formula; space group; system; functional; result; observed
monoclinic Bi2Ba; No. 11; -; r²SCAN+rVV10; formation energy -0.8 eV per atom; -
BiInO4; P21/c; -; r2SCAN; volume 13 Å³ per atom; -
monoclinic La2BC; No. 12; (2 0 -1) surface plane; r2SCAN; work function 3.1 eV; -
tetragonal In3CuP2Te2; No. 115; -; r2SCAN; "electron-phonon coupling λ with 0.1 holes per atom in r2SCAN 0.25; logarithmic mean energy of the phonons that couple with 0.1 holes per atom in r2SCAN 8.5 meV; superconducting temperature by anisotropic theory with 0.1 holes per atom in r2SCAN 0.0 K; superconducting temperature with 0.1 holes per atom in r2SCAN 0.0 K"; -
tetragonal CdKAs; No. 129; -; evGW0 from r²SCAN; least direct gap by evGW0 1.00 eV; -
orthorhombic MoLa2N3; No. 71; -; r2SCAN; "density 7.26 g/cm³; energy above competing phases 39 meV/atom; cohesive energy 5.91 eV/atom; states at Fermi level 0.45 per eV per atom"; -
Ba2TiOF6; Cc; -; r²SCAN+U+rVV10; "electrons' least distance to the next band, among the states near their edge 0.00 eV; electron mass in the lightest direction 1.35 mₑ; distance from the electrons' edge to the other spin's 0.00 eV; electrons' distance to the next band at their edge 0.03 eV; holes' least distance to the next band, among the states near their edge 0.00 eV; hole mass in the lightest direction 0.97 mₑ"; -
trigonal Ir2Sr4O9; No. 164; -; r2SCAN; bulk modulus 103 GPa; -
Bi2Ga4O9; Pbam; -; HSE06; "calculated least direct gap 4.28 eV; calculated band gap with spin-orbit coupling 4.07 eV"; band gap 2.75 eV (powder)
CuMnHfS4; Imma; (110) surface; r2SCAN; surface energy 0.6 J/m²; -
Ni4Pd5; Immm; -; r²SCAN+rVV10; volume 13 Å³ per atom; -
triclinic FeCs4O3; No. 2; -; r²SCAN+U; bulk modulus 26 GPa; -